Q: What does PBE give for V11Ga2Al3 (Cmm2)?
A: The density is 5.82 g/cm³, the E_compound − E_competing phases is 20 meV/atom, the cohesive energy (E_coh) is 4.84 eV/atom and the N(EF) is 1.53 per eV per atom.

Task: estimate the HSE06 result for HK3O3Sn2 (P-3m1).
Answer: theoretical band gap Eg 2.62 eV

Q: What does r²SCAN give for Re7Si6Zr4 (Im-3m) (NSP calculation)?
A: The cell volume per atom is 15.8 A^3/atom.

Task: estimate the r²SCAN result for AlN3O3Zr3 (R-3).
Answer: net magnetic moment μ 0.00 μ_B/atom

Q: What does r²SCAN+rVV10 give for Ag2PbCdS4 (Pc)?
A: The net magnetic moment μ is 0.00 μ_B/atom.

Task: estimate the r²SCAN result for CuMn5Na4O10 (C2/m).
Answer: cell volume per atom 10.9 A^3/atom

Q: What does r²SCAN give for BaIn2As2 (P21/m)?
A: The formation energy is -0.81 eV/atom.

Q: What does r²SCAN give for FeLaNi8Si4 (I4/mcm) (remark: the magnetic order is undecided)?
A: The maximum local moment m_max is 2.21 μB, the magnetization is 0.16 T, the abs((N_↑ − N_↓)/(N_↑ + N_↓)) at EF is 8 % and the E(lowest non-FM order) − E(FM) is 2.6 meV per magnetic atom.

Task: estimate the r²SCAN+rVV10 result for CuF6Zr (P-1).
Answer: maximum local moment m_max 0.81 μB, magnetization 0.00 T and E(lowest non-FM order) − E(FM) -1 meV per magnetic atom

Task: estimate the PBE result for YbAuIn (P-62m).
Answer: cell volume per atom 23.8 A^3/atom
As measured, it has a volume of 23.02 Å³/atom (diffraction).

Q: What does HSE06 give for F5MnRb (P4/m)?
A: The decrease in HSE06 Eg on switching to the FM configuration is 0.90 eV and the HSE06 band gap Eg for ferromagnetic ordering is 2.98 eV.

Q: What does PBE give for Cl6K3Lu (R-3c)?
A: The theoretical band gap Eg is 5.31 eV.